1. Li4CrO5 (space group C2/c): DFT-r2SCAN E_form -2.07 eV atom⁻¹
2. Ca7Ru16VO48 (space group P-31m): DFT-r2SCAN E_form -1.62 eV atom⁻¹
3. NaNbO3 (space group Pmc21): DFT-r2SCAN E_form -2.74 eV atom⁻¹; vs lab value: NaNbO3 (orthorhombic, Pbcm): formation enthalpy -1287 kJ/mol (298 K)
4. Mg2ZnTe3 (space group Cc): SCAN E_form -0.81 eV atom⁻¹
5. Ti2NiAl3 (space group P4/mmm): DFT-r2SCAN E_form -0.54 eV atom⁻¹
6. La3IrCd3 (space group R-3): DFT-r2SCAN E_form -0.52 eV atom⁻¹
7. MgTi11O20 (space group Cm): r2SCAN+U E_form -3.24 eV atom⁻¹
8. Mn6Au(P3O10)(P2O7)2 (space group P21/m): r2SCAN+U E_form -2.33 eV atom⁻¹
9. TiSi29N40 (space group Pm): DFT-r2SCAN E_form -1.28 eV atom⁻¹
10. Ti8AlC4 (space group I4/m): DFT-r2SCAN E_form -0.74 eV atom⁻¹
11. CdZnO2 (space group I-42d): DFT-r2SCAN E_form -1.39 eV atom⁻¹
12. Ag8Cu8Hg8Ge7MoS32 (space group I-4): DFT-r2SCAN E_form -0.33 eV atom⁻¹
13. Pt6AlGe (space group I-42m): DFT-r2SCAN E_form -0.52 eV atom⁻¹
14. Ti3SnN2 (space group P63/mmc): DFT-r2SCAN E_form -1.41 eV atom⁻¹
15. Ba5SnMo4O18 (space group C2): DFT-HSE06 E_form -2.40 eV atom⁻¹
16. CdS2O6F2 (space group P-3): r2SCAN+rVV10 E_form -1.66 eV atom⁻¹
17. ZrTi3Sb2 (space group I4mm): DFT-r2SCAN E_form -0.61 eV atom⁻¹
18. PbHg2I6 (space group C2/c): r2SCAN+rVV10 E_form -0.44 eV atom⁻¹
19. Ni5Pt6Sn (space group Immm): DFT-r2SCAN E_form -0.18 eV atom⁻¹
20. Rb2Pb2Se3 (space group P21/c): r2SCAN+rVV10 E_form -0.94 eV atom⁻¹
21. LaAsSe4 (space group P-1): rev-vdW-DF2 E_form -0.79 eV atom⁻¹
22. CaLaGe2 (space group Amm2): DFT-r2SCAN E_form -0.83 eV atom⁻¹
23. stannite Cu2CdSiTe4 (space group I-42m): HSE06+D3 E_form -0.22 eV atom⁻¹
24. Ag16Hg8MoSi7O32 (space group P2): DFT-r2SCAN E_form -1.20 eV atom⁻¹
25. PbGaO2 (space group R-3m): DFT-r2SCAN E_form -1.47 eV atom⁻¹
26. BiNb3Te3 (space group P63/m): r2SCAN+rVV10 E_form -0.39 eV atom⁻¹
27. La5PdSe4 (space group I4/mmm): r2SCAN+rVV10 E_form -1.95 eV atom⁻¹
28. OsPt8Ga7Sn8 (space group F-43m): DFT-r2SCAN E_form -0.43 eV atom⁻¹
29. CdAl5 (space group P6/mmm): r2SCAN+rVV10 E_form 0.25 eV atom⁻¹
30. Ga2GeO4(OH)2 (space group Pna21): DFT-r2SCAN E_form -1.73 eV atom⁻¹
31. CuTaO3 (space group C2/m): DFT-r2SCAN E_form -2.28 eV atom⁻¹
32. Pt2Al (space group Pnma): DFT-r2SCAN E_form -0.91 eV atom⁻¹; vs lab value: Pt2Al (Pmma): formation enthalpy -264 kJ/mol (quoted from the de Boer 1988 and Pretorius 1991 compilations)